DFT results

crystal, space group, system, expt., method, remark, result
TiMoRuAu intermetallic, F-43m, at 2 GPa, -, PBE, -, lattice parameter a 6.331 Å; calculated density 11.57 g/cc; average nearest-neighbour interatomic distance 2.741 Å
MgZn₇Te₈ (magnesium zinc telluride), Pm, "+2.4% uniaxial strain along [100], other dimensions held", -, PBEsol, -, hole eff. mass (directional harmonic avg.) 0.228 m_e; elastic strain energy 3.625 meV/atom; axial stress under uniaxial loading (tensile positive) 1.777 GPa
LaYSc2O6, P-3m1, -1.5% biaxial strain in the (0001) plane, -, PBE, -, cell volume per atom 14.2 Å3/atom
Li₂BiNbS₆ (lithium bismuth niobium sulfide), R-3, -, -, PBE, doubtful: it includes the strain energy of another functional's geometry, formation enthalpy -0.57 eV/atom
spinel CdCr₂S₄, Fd-3m, -1% biaxial strain in the (001) plane, "unstrained CdCr2S4 (Fd-3m): saturation moment per atom 0.8286 μB (single crystal, 4.5 K, SQUID magnetometry at 1 T)", HSE06, -, net magnetic moment μ 0.86 μB per atom
PbZnS2, P-6m2, -, -, PBEsol, doubtful: it includes the strain energy of another functional's geometry, formation enthalpy -0.40 eV/atom
L10 GaTi, -, -, -, PET-OMat-S (machine-learned potential), -, frequency of the lowest Γ-point optical mode (negative values denote imaginary frequencies) 188.9 1/cm
CaCuP (calcium copper phosphide), P6₃/mmc, +3% uniaxial strain along [0001], -, rev-vdW-DF2, -, D(E) averaged from about 0.2 eV below to about 0.2 eV above EF 0.193 states/eV per atom
Ag₂CuSn intermetallic, P3m1, at 2 GPa, -, LDA, -, calculated bandgap 0.00 eV
S₄SeZn₅, R3m, +1% uniaxial strain along [1-100], -, PET-OMat-S (machine-learned potential), -, elastic strain energy 0.588 meV/atom; axial stress under uniaxial loading (tensile positive) 0.892 GPa
ZnTlGaO₄ (zinc thallium gallium oxide), R3m, +2% uniaxial strain along [11-20], -, PBE, doubtful, hole eff. mass (directional harmonic avg.) 1.982 m_e
Ga₈SSe₇, P3m1, -0.5% biaxial strain in the (0001) plane, -, PBE+D3(BJ), -, out-of-plane strain normal to (0001) 0.315 %
GaAlN₂ (gallium aluminum nitride), P3m1, -0.5% biaxial strain in the (0001) plane, -, SevenNet-l3i5 (machine-learned potential), -, "elastic strain energy 0.732 meV/atom; average in-plane normal stress (+ tensile, − compressive) -2.116 GPa"
N₂SiZn, P-6m2, -, -, PBE+D3(BJ), -, cell volume per atom 11.5 Å3/atom
SnS₂ (tin sulfide), -, 2D form, -, PBEsol, -, CBM depth below vacuum 5.21 eV
ZrW₃Si₄ (zirconium tungsten silicide), Pmm2, +1% uniaxial strain along [010], -, PBE, -, D(E) averaged from about 0.2 eV below to about 0.2 eV above EF 0.445 states/eV per atom